Simulation summary

According to r2SCAN, niobium metal has a V/N of 18 Å3/atom. Measurements on it find a volume of 18.07 Å³/atom (diffraction).
According to PBE, Ti4Fe3Co in Im-3m has a V/N of 13 Å3/atom.
At the PET-OMAD-S (machine-learned potential) level, SnGe in F-43m shows a V/N of 29 Å3/atom.
At the PBE level, TaAl in R-3m, no. 166 shows a V/N of 17 Å3/atom.
At the PBEsol level, millerite (nickel monosulfide) shows a V/N of 13 Å3/atom. Measurements on NiS (R3m) find a volume of 13.96 Å³/atom (diffraction).
At the PET-MAD-S 1.6 (machine-learned potential) level, WGeSi in C2/m, no. 12 shows a V/N of 14 Å3/atom.
According to MACE-MPA-0+D3(BJ) (machine-learned potential), In3GaAsP3 in Pm, no. 6 has a V/N of 25 Å3/atom.
At the PBEsol level, ScAl4InN6 in C2/m shows a V/N of 10 Å3/atom.
At the PET-OMat-S (machine-learned potential) level, Y2PtZn in P4/mmm, no. 123 shows a V/N of 22 Å3/atom.
At the PET-OMAD-S (machine-learned potential) level, vacancy-ordered double perovskite cesium hexachlorostannate(IV) shows a V/N of 31 Å3/atom. Experiment gives it a volume of 30.78 Å³/atom (diffraction).
According to PET-MAD-S 1.6 (machine-learned potential), Ta2WMo3 in Amm2 has a V/N of 16 Å3/atom.
At the EAM (force field) level, TiMoW2Fe8 in P3m1, no. 156 shows a V/N of 13 Å3/atom.
At the r2SCAN level, olivine lithium iron(II) arsenate (remark: not the ground state) shows a V/N of 11 Å3/atom.
At the PBE level, lithium thioantimonate(III) in R-3, no. 148 shows a V/N of 21 Å3/atom.
At the PBEsol level, La2Br5Cl in Pm, no. 6 shows a V/N of 29 Å3/atom.
At the EAM (force field) level, FePtNi2 in Imma, no. 74 shows a V/N of 12 Å3/atom.
At the PBEsol level, ZnO in F-43m shows a V/N of 12 Å3/atom. Measurements on ZnO (P63mc) find a volume of 11.80 Å³/atom (diffraction).
At the LDA level, Bi3SbTe6 in Pm shows a V/N of 33 Å3/atom.
According to PBE, CuPt-ordered Ga2PAs has a V/N of 23 Å3/atom.
According to LDA, stishovite (SiO2) in P42/mnm has a V/N of 8 Å3/atom. In the lab, SiO2 (P42/mnm) shows a volume of 7.77 Å³/atom (diffraction).
At the MACE-MPA-0+D3(BJ) (machine-learned potential) level, Si3GeN4O2 in P1, no. 1 shows a V/N of 12 Å3/atom.
At the PBE level, NiSnAs2 in R3m, no. 160 shows a V/N of 23 Å3/atom.
According to PET-OMat-S (machine-learned potential), TiIrSi2 in Pmn2_1, no. 31 has a V/N of 14 Å3/atom.
At the PET-OMat-S (machine-learned potential) level, MnCrGa2 in Fm-3m shows a V/N of 14 Å3/atom.